{"compound": "kesterite Cu2ZnSnSe4", "system": "[001] axis strained uniaxially by -2.25%", "method": "GGA-PBEsol", "volume [Å³ per atom]": 23.3, "lab value": "unstrained Cu2ZnSnSe4 (I-42m): volume = 22.93 Å³/atom (diffraction)"}
{"compound": "WMo4", "space_group": "Fmmm", "method": "PET-OMAD-S (machine-learned potential)", "volume [Å³ per atom]": 15.4}
{"compound": "BeY3PS4", "space_group": "P-43m", "system": "-4.5% (001) biaxial strain", "method": "GGA-PBE", "volume [Å³ per atom]": 21.6}
{"compound": "Li6ZnS4", "space_group": "P63mc", "method": "PBE+U", "volume [Å³ per atom]": 16.1}